When Pt3Mn (Pm-3m) is measured, the volume is 14.80 Å³/atom (diffraction). L12 Pt$_3$Mn (FM) was studied in r²SCAN, where its mean atomic volume equals 15.0 Å^3/atom.

Mo$_2$Cr$_3$Ge$_3$C [P6$_3$/mcm, no. 193] was studied in PBE, where its mean atomic volume equals 13.4 Å^3/atom.

When InI (Cmcm) is measured, the volume is 37.35 Å³/atom (diffraction). indium(I) iodide (InI) [F$\bar{4}$3m, no. 216] was studied in r²SCAN, where its mean atomic volume equals 60.2 Å^3/atom.

RuSTe [Cm, no. 8] ((001) biaxial strain, ε = -1%) was studied in PBEsol, where its mean atomic volume equals 19.5 Å^3/atom.

Within PBE, PbSnSTe [Pmm2] (-1% biaxial strain in the (001) plane) is found to have a mean atomic volume of 31.9 Å^3/atom.

Within PET-OMat-S (machine-learned potential), Ag$_3$Cu$_3$SnSb [Pmm2, no. 25] (under an applied pressure of 4 GPa) is found to have a mean atomic volume of 16.6 Å^3/atom.

Within PET-OMAD-S (machine-learned potential), MgZn$_2$O$_3$ [P3m1, no. 156] is found to have a mean atomic volume of 11.8 Å^3/atom.

In experiments on unstrained Si3N4 (P63/m), the volume is 10.39 Å³/atom (200 K, diffraction). gamma-Si3N4 [Fd-3m] (-0.75% biaxial strain in the (001) plane) was studied in non-SCC DFTB (tight binding), where its mean atomic volume equals 9.4 Å^3/atom.

Within PBE, Pb2HfSnO6 [I4/m] is found to have a mean atomic volume of 14.0 Å^3/atom.

Mn$_2$CuTa$_2$O$_8$ [P$\bar{1}$, no. 2] was studied in PBE+U, where its mean atomic volume equals 12.7 Å^3/atom.

As measured, unstrained ZnPtF6 (R-3) has a volume of 12.37 Å³/atom (diffraction). ZnPtF$_6$ [R$\bar{3}$, no. 148] (uniaxial strain ε = +0.5% along [11$\bar{2}$0]) was studied in PET-OMat-S (machine-learned potential), where its mean atomic volume equals 13.3 Å^3/atom.

Within MACE-MPA-0 (machine-learned potential), Li$_2$SbNbO$_6$ [R$\bar{3}$, no. 148] (uniaxial strain ε = +0.75% along [0001]) is found to have a mean atomic volume of 11.0 Å^3/atom.

Within LDA, Cd$_4$Se$_3$Te [P3m1, no. 156] ((0001) biaxial strain, ε = +2.4%) is found to have a mean atomic volume of 29.5 Å^3/atom.

B20 cobalt monosilicide was studied in r²SCAN, where its mean atomic volume equals 10.6 Å^3/atom.

Sn$_3$Si [P$\bar{4}$m2, no. 115] ((100) biaxial strain, ε = -4.5%) was studied in PET-OMAD-S (machine-learned potential), where its mean atomic volume equals 29.2 Å^3/atom.

Within PBE, HfSn$_3$O$_8$ [P$\bar{4}$m2, no. 115] is found to have a mean atomic volume of 11.9 Å^3/atom.